Computed values

SnGe7C4 (space group P3m1) | PET-MAD-S 1.6 (machine-learned potential) | single-crystal elastic constant C44: 66.16 GPa | Poisson's ratio (Voigt–Reuss–Hill average): 0.235 | hardness (Vickers, empirical estimate): 11.04 GPa | longitudinal wave speed c_L in a polycrystal: 5.991 km s⁻¹ | polycrystalline shear wave velocity: 3.525 km s⁻¹ | Debye temperature derived from elastic moduli: 462.8 K
YCoF₆ (space group R-3) | MACE-MPA-0 (machine-learned potential) | single-crystal elastic constant C44: 9.87 GPa | Poisson's ratio (Voigt–Reuss–Hill average): -0.144 | longitudinal wave speed c_L in a polycrystal: 2.732 km s⁻¹ | polycrystalline shear wave velocity: 2.050 km s⁻¹ | Debye temperature derived from elastic moduli: 254.8 K
Pt₃Sn₂S₂ (space group R-3m) | PET-OMat-S (machine-learned potential) (remark: doubtful: the cell is unstable against strain in DFT) | single-crystal elastic constant C44: 34.65 GPa | Poisson's ratio (Voigt–Reuss–Hill average): 0.416
RbAg₃Se₂ (space group P-3m1) | PET-MAD-S 1.6 (machine-learned potential) | single-crystal elastic constant C44: 12.45 GPa | Poisson's ratio (Voigt–Reuss–Hill average): 0.265 | longitudinal wave speed c_L in a polycrystal: 2.318 km s⁻¹ | polycrystalline shear wave velocity: 1.310 km s⁻¹ | Debye temperature derived from elastic moduli: 138.3 K
Sn4TiS4Se6 (space group P3m1) | PET-OMAD-S+D3(BJ) (machine-learned potential) | single-crystal elastic constant C44: 15.81 GPa | Poisson's ratio (Voigt–Reuss–Hill average): 0.265
stannite Cu2HgGeTe4 (space group I-42m) | DFT-r2SCAN | single-crystal elastic constant C44: 30.64 GPa | Poisson's ratio (Voigt–Reuss–Hill average): 0.310 | longitudinal wave speed c_L in a polycrystal: 3.492 km s⁻¹ | polycrystalline shear wave velocity: 1.831 km s⁻¹ | Debye temperature derived from elastic moduli: 199.1 K
Zn₇S₄Te₃ (space group R3m) | Stillinger-Weber (force field) | single-crystal elastic constant C44: 25.34 GPa | Poisson's ratio (Voigt–Reuss–Hill average): 0.347 | longitudinal wave speed c_L in a polycrystal: 5.543 km s⁻¹ | polycrystalline shear wave velocity: 2.685 km s⁻¹ | Debye temperature derived from elastic moduli: 313.6 K
Al₃PNSb (space group P3m1) | PET-OMAD-S (machine-learned potential) | single-crystal elastic constant C44: 29.98 GPa | Poisson's ratio (Voigt–Reuss–Hill average): 0.388 | longitudinal wave speed c_L in a polycrystal: 5.189 km s⁻¹ | polycrystalline shear wave velocity: 2.224 km s⁻¹ | Debye temperature derived from elastic moduli: 280.4 K
ZrCo₃Si₂ (space group P6/mmm) | PET-OMat-S (machine-learned potential) | single-crystal elastic constant C44: 112.3 GPa | Poisson's ratio (Voigt–Reuss–Hill average): 0.247 | longitudinal wave speed c_L in a polycrystal: 7.094 km s⁻¹ | polycrystalline shear wave velocity: 4.111 km s⁻¹ | Debye temperature derived from elastic moduli: 579.5 K
CaMg₂Au₂ (space group I4/mmm) | MACE-MPA-0 (machine-learned potential) | single-crystal elastic constant C44: 15.14 GPa | Poisson's ratio (Voigt–Reuss–Hill average): 0.369 | longitudinal wave speed c_L in a polycrystal: 3.099 km s⁻¹ | polycrystalline shear wave velocity: 1.410 km s⁻¹ | Debye temperature derived from elastic moduli: 167.0 K
LaMnAsO₆ (space group P312) | PET-OMat-S (machine-learned potential) | single-crystal elastic constant C44: 49.63 GPa | Poisson's ratio (Voigt–Reuss–Hill average): 0.331 | longitudinal wave speed c_L in a polycrystal: 6.400 km s⁻¹ | polycrystalline shear wave velocity: 3.216 km s⁻¹ | Debye temperature derived from elastic moduli: 460.9 K
La₂NiN₂ (space group I4/mmm) | DFT-HSE06 | single-crystal elastic constant C44: 37.01 GPa | Poisson's ratio (Voigt–Reuss–Hill average): 0.290 | longitudinal wave speed c_L in a polycrystal: 5.175 km s⁻¹ | polycrystalline shear wave velocity: 2.814 km s⁻¹ | Debye temperature derived from elastic moduli: 363.8 K
InGa₂Al₃Sb₆ (space group P3m1) | PET-OMat-S (machine-learned potential) | single-crystal elastic constant C44: 21.00 GPa | Poisson's ratio (Voigt–Reuss–Hill average): 0.260 | hardness (Vickers, empirical estimate): 3.712 GPa | longitudinal wave speed c_L in a polycrystal: 4.004 km s⁻¹ | polycrystalline shear wave velocity: 2.281 km s⁻¹ | Debye temperature derived from elastic moduli: 239.7 K
Al₃B₃P₄As₂ (space group P3m1) | DFT-PBEsol | single-crystal elastic constant C44: 51.20 GPa | Poisson's ratio (Voigt–Reuss–Hill average): 0.241 | hardness (Vickers, empirical estimate): 9.691 GPa | longitudinal wave speed c_L in a polycrystal: 7.627 km s⁻¹ | polycrystalline shear wave velocity: 4.454 km s⁻¹ | Debye temperature derived from elastic moduli: 577.0 K
NaSrAlH₆ (space group F-43m) | DFT-HSE06 | single-crystal elastic constant C44: 25.39 GPa | Poisson's ratio (Voigt–Reuss–Hill average): 0.212 | longitudinal wave speed c_L in a polycrystal: 5.420 km s⁻¹ | polycrystalline shear wave velocity: 3.278 km s⁻¹ | Debye temperature derived from elastic moduli: 481.8 K
CuNiIn3 (space group P3m1) | PET-OMat-S (machine-learned potential) | single-crystal elastic constant C44: 34.27 GPa | Poisson's ratio (Voigt–Reuss–Hill average): 0.316 | longitudinal wave speed c_L in a polycrystal: 3.787 km s⁻¹ | polycrystalline shear wave velocity: 1.965 km s⁻¹ | Debye temperature derived from elastic moduli: 245.7 K
TiNb₄CN₄ (space group P3m1) | MACE-MPA-0 (machine-learned potential) | single-crystal elastic constant C44: 68.16 GPa | Poisson's ratio (Voigt–Reuss–Hill average): 0.340 | longitudinal wave speed c_L in a polycrystal: 8.112 km s⁻¹ | polycrystalline shear wave velocity: 3.999 km s⁻¹ | Debye temperature derived from elastic moduli: 603.5 K; vs lab value: TiNb4CN4 (alloy, Fm-3m): Poisson's ratio 0.24 (sound velocity)
HfPd₂Ni (space group I4/mmm) | DFT-PBEsol (remark: doubtful: differences from other cells or methods may come from unequal k-meshes, smearings or other settings) | single-crystal elastic constant C44: 97.63 GPa
hexagonal Na₃P | PET-OMAD-S (machine-learned potential) | single-crystal elastic constant C44: 11.10 GPa | Poisson's ratio (Voigt–Reuss–Hill average): 0.252 | longitudinal wave speed c_L in a polycrystal: 4.960 km s⁻¹ | polycrystalline shear wave velocity: 2.857 km s⁻¹ | Debye temperature derived from elastic moduli: 331.3 K
Mg2AgAlS4 (space group I-42m) | PET-OMAD-S+D3(BJ) (machine-learned potential) | single-crystal elastic constant C44: 25.24 GPa | Poisson's ratio (Voigt–Reuss–Hill average): 0.371 | longitudinal wave speed c_L in a polycrystal: 5.479 km s⁻¹ | polycrystalline shear wave velocity: 2.479 km s⁻¹ | Debye temperature derived from elastic moduli: 301.9 K
Cs₃FCl₂ (space group P-3m1) | SevenNet-0 (machine-learned potential) | single-crystal elastic constant C44: 7.90 GPa | Poisson's ratio (Voigt–Reuss–Hill average): 0.350 | longitudinal wave speed c_L in a polycrystal: 2.481 km s⁻¹ | polycrystalline shear wave velocity: 1.192 km s⁻¹ | Debye temperature derived from elastic moduli: 118.5 K
La2RuTe (space group R-3m) | DFT-PBEsol | single-crystal elastic constant C44: 34.12 GPa | Poisson's ratio (Voigt–Reuss–Hill average): 0.322 | longitudinal wave speed c_L in a polycrystal: 3.674 km s⁻¹ | polycrystalline shear wave velocity: 1.885 km s⁻¹ | Debye temperature derived from elastic moduli: 205.1 K
Ba₂CdTe₂F₂ (space group P-4m2) | SevenNet-0 (machine-learned potential) | single-crystal elastic constant C44: 14.74 GPa | Poisson's ratio (Voigt–Reuss–Hill average): 0.331 | longitudinal wave speed c_L in a polycrystal: 3.068 km s⁻¹ | polycrystalline shear wave velocity: 1.543 km s⁻¹ | Debye temperature derived from elastic moduli: 166.9 K
CuGa3Sb2Te2 (space group P-4m2) | DFT-PBEsol | single-crystal elastic constant C44: 35.95 GPa | Poisson's ratio (Voigt–Reuss–Hill average): 0.279 | longitudinal wave speed c_L in a polycrystal: 3.942 km s⁻¹ | polycrystalline shear wave velocity: 2.181 km s⁻¹ | Debye temperature derived from elastic moduli: 239.1 K
ZnMn₃Te₄ (space group R3m) | DFT-PBEsol (remark: not the ground state) | single-crystal elastic constant C44: 10.62 GPa | largest on-site spin moment: 4.435 μB | Poisson's ratio (Voigt–Reuss–Hill average): 0.336 | longitudinal wave speed c_L in a polycrystal: 3.084 km s⁻¹ | polycrystalline shear wave velocity: 1.533 km s⁻¹ | Debye temperature derived from elastic moduli: 165.0 K
TiMoCN (space group R-3m) | PET-OMAD-S (machine-learned potential) | single-crystal elastic constant C44: 158.7 GPa | Poisson's ratio (Voigt–Reuss–Hill average): 0.321 | longitudinal wave speed c_L in a polycrystal: 7.510 km s⁻¹ | polycrystalline shear wave velocity: 3.854 km s⁻¹ | Debye temperature derived from elastic moduli: 600.0 K
Ti₄PtCu (space group P4/mmm) | EAM (force field) | single-crystal elastic constant C44: 79.41 GPa | Poisson's ratio (Voigt–Reuss–Hill average): 0.382 | longitudinal wave speed c_L in a polycrystal: 4.649 km s⁻¹ | polycrystalline shear wave velocity: 2.030 km s⁻¹ | Debye temperature derived from elastic moduli: 269.0 K
CsRb₂WO₃F₃ (space group R3) | DFT-r2SCAN | single-crystal elastic constant C44: 18.09 GPa | highest zone-center phonon frequency of the computed cell: 918.9 cm-1 | ΔE_mix vs. R3 Rb₃WO₃F₃ and R3 Cs₃WO₃F₃: -8.808 meV per atom | Poisson's ratio (Voigt–Reuss–Hill average): 0.327 | longitudinal wave speed c_L in a polycrystal: 3.297 km s⁻¹ | polycrystalline shear wave velocity: 1.673 km s⁻¹
ordered Hg₀.₈Zn₀.₂Se₀.₄Te₀.₆ (space group R3m) | GAM | single-crystal elastic constant C44: 10.79 GPa | Poisson's ratio (Voigt–Reuss–Hill average): 0.333 | longitudinal wave speed c_L in a polycrystal: 2.601 km s⁻¹ | polycrystalline shear wave velocity: 1.303 km s⁻¹ | Debye temperature derived from elastic moduli: 132.7 K
Y₄Ga₂N (space group I4/mmm) | PET-MAD-S 1.6 (machine-learned potential) | single-crystal elastic constant C44: 31.76 GPa | Poisson's ratio (Voigt–Reuss–Hill average): 0.260 | longitudinal wave speed c_L in a polycrystal: 5.051 km s⁻¹ | polycrystalline shear wave velocity: 2.876 km s⁻¹ | Debye temperature derived from elastic moduli: 332.6 K
LiHfRhPb (space group F-43m) | DFT-PBEsol | single-crystal elastic constant C44: 80.24 GPa | Poisson's ratio (Voigt–Reuss–Hill average): 0.304 | longitudinal wave speed c_L in a polycrystal: 4.141 km s⁻¹ | polycrystalline shear wave velocity: 2.197 km s⁻¹ | Debye temperature derived from elastic moduli: 285.6 K
La3As2P (space group P-3m1) | DFT-HSE06 | single-crystal elastic constant C44: 58.28 GPa | Poisson's ratio (Voigt–Reuss–Hill average): 0.235 | longitudinal wave speed c_L in a polycrystal: 4.848 km s⁻¹ | polycrystalline shear wave velocity: 2.854 km s⁻¹ | Debye temperature derived from elastic moduli: 306.9 K